In experiments on CdS (F-43m) at ambient pressure, the volume is 24.81 Å³/atom (diffraction).
Q: What does Stillinger-Weber (force field) give for cubic cadmium sulfide (F$\bar{4}$3m) (under 2 GPa pressure)?
A: The volume is 24.1 Å³/atom.

Task: estimate the DFT-r2SCAN result for hexagonal NbCu (P6$_3$/mmc).
Answer: density 7.960 g/cm³, mean distance to the nearest neighbour 2.469 Å, lattice constant a 4.011 Å, lattice constant c 4.684 Å and mean distance from the Nb site to its 6 nearest neighbours 2.595 Å

Task: estimate the DFT-PBE result for tetragonal NbGe$_3$ (I4/mmm) (lattice parameters set to NbGa$_3$ values).
Answer: density of states within about 0.2 eV of the Fermi level 0.683 states/eV per atom and mean Fermi velocity 5.170 10⁵ m/s

Q: What does DFT-PBEsol give for tetragonal ScGaAl$_2$N$_4$ (P4mm)?
A: The hole mass (harmonic mean over directions) is 0.305 m_e, the shear modulus (Hill average) is 173.5 GPa, the Young's modulus (Hill average) is 416.2 GPa, the elastic constant C11 is 490.9 GPa and the elastic constant C12 is 45.31 GPa.

Q: What does PET-OMAD-S (machine-learned potential) give for rock-salt strontium oxide (Fm$\bar{3}$m) (+2.25% biaxial strain parallel to (001), zero out-of-plane strain)?
A: The energy relative to the unstrained cell is 10.89 meV/atom and the mean in-plane stress, positive in tension is 4.333 GPa.

Q: What does DFT-PBEsol give for tetragonal Ta$_2$WIr (P4/mmm)?
A: The bulk modulus is 278 GPa.

Q: What does PBEsol+SOC give for orthorhombic CaGe (Cmcm) (remark: doubtful)?
A: The mean Fermi velocity is 3.822 10⁵ m/s.

Q: What does PET-OMat-S (machine-learned potential) give for cubic WMoSi (F$\bar{4}$3m) (lattice parameters set to WRuSi values)?
A: The lowest optical phonon at the zone centre (negative if imaginary) is 205.4 cm⁻¹.

Experimentally, KCl (Fm-3m) has a longitudinal speed of sound of 3.915 km/s (NaCl structure, polycrystal, derived from elastic constants and density, VRH average), a transverse speed of sound of 2.17 km/s (from the shear modulus and density) and a Debye temperature of 227 K (from elastic constants at ordinary temperatures).
Task: estimate the DFT-PBEsol result for potassium chloride.
Answer: longitudinal speed of sound in a polycrystal 3.991 km/s, transverse speed of sound in a polycrystal 2.225 km/s and elastic Debye temperature 237.0 K

Q: What does DFT-PBEsol give for hexagonal LiGaAs (P6$_3$/mmc)?
A: The Drude plasma energy (mean over directions) is 5.847 eV, the Drude plasma energy (in the basal plane) is 4.848 eV, the Drude plasma energy (along c) is 7.453 eV, the resistivity times mean free path, ρλ (mean over directions) is 14.88 10⁻¹⁶ Ω m², the resistivity times mean free path, ρλ (in the basal plane) is 19.14 10⁻¹⁶ Ω m² and the resistivity times mean free path, ρλ (along c) is 10.29 10⁻¹⁶ Ω m².

Measurements on SnO2 (P42/mnm) find a density of 6.95 g/cm³ (298 K).
Q: What does DFT-PBEsol give for anatase-type tin dioxide (I4$_1$/amd)?
A: The density is 6.050 g/cm³, the mean distance to the nearest neighbour is 2.065 Å, the lattice constant a is 4.015 Å, the lattice constant c is 10.26 Å and the shortest distance from Sn to another atom is 2.065 Å.

Task: estimate the DFT-PBEsol result for β-lithium nitride.
Answer: shear modulus (Hill average) 47.76 GPa, Young's modulus (Hill average) 116.3 GPa, elastic constant C11 132.3 GPa, elastic constant C12 52.77 GPa and elastic constant C13 16.92 GPa